DFT-HSE06 gives the (100) surface of TaW4Mo4 (I4/mmm) (9.5 Å film) an electron work function of 4.2 eV. DFT-r2SCAN gives PtIrCaSi2 (P4/nmm) a V/N of 17 Å³ per atom. r2SCAN+rVV10 gives the neutral Se vacancy in Tl2SeBr6 (I4/m) (36-atom host supercell, chemical potentials taken from the elemental phases) a ΔE_f of 2.8 eV. DFT-r2SCAN predicts that Sc6SiS5 (C2/m) has a density of electronic states g(E) within roughly 0.4 eV on either side of the Fermi level of 0.425 states/eV per atom. vdW-DF-cx gives the (100) face of Zr3MgN4 (I4/mmm) (11.3 Å slab) (remark: doubtful: it includes the strain energy of another functional's geometry) a surface formation energy of 1.8 J/m2. DFT-HSE06 gives a (0001) surface slab of ZnPt6La2 (around 12 Å in thickness, indices relative to the ordered structure's axes, outermost Pt exchanged for Ni) a density of electronic states g(E) within roughly 0.2 eV on either side of the Fermi level of 0.154 states/eV per atom. DFT-HSE06 gives TaLaN2O (Pbcm) a calculated largest energy gap near the Fermi level of 2.272 eV and a calculated electronic gap between occupied and empty levels of 2.272 eV. In the lab, TaLaN2O (C2/m) shows a band gap of 1.99 eV (powder, diffuse reflectance). DFT-PBEsol gives a neutral Sr-on-La antisite defect (site 1 of 2) in La3Sr3Si4 (C2) (30-atom supercell) a density of electronic states g(E) within roughly 0.4 eV on either side of the Fermi level of 0.705 states/eV per atom. DFT-PBEsol gives CsAsH (C2/m) a V/N of 27 Å³ per atom. PET-OMat-S (machine-learned potential) predicts that the (110) surface of Ta4MoCr (P4/mmm) (11.2 Å film) has a surface formation energy of 2.5 J/m2. HSEsol predicts that BSb (P42/mnm) has an electron effective mass of 0.33 m0. AM05 predicts that InTi3 (Fm-3m) has a net spin moment of 0.4 Bohr magnetons per atom. DFT-r2SCAN predicts that the (110) face of Mn2TaHf (P4/mmm) (4.3 Å slab) has a density of electronic states g(E) within roughly 0.2 eV on either side of the Fermi level of 0.956 states/eV per atom, a spin polarization ratio near the Fermi energy of -30.32 % and a highest spin moment of any atom of 2.655 μB. PET-OMAD-S (machine-learned potential) gives W2Ti2CN (I-4m2) (remark: without LO-TO splitting) an ω_max(Γ) of 697 cm⁻¹. DFT-HSE06 predicts that the (110) surface of Mn4CoAl5 (P4/mmm) (7.8 Å film) has an electron work function of 4.5 eV. TPSS predicts that CsSrCl3 (P4/mbm) has a V/N of 37 Å³ per atom.